DFT results

formula & functional & cell volume per atom [Å³ per atom] & observed \\
\hline
layered hexagonal ScN & PET-MAD-S 1.6+D3(BJ) (machine-learned potential) & 13.2 & ScN (Fm-3m): volume = 11.46 Å³/atom (diffraction) \\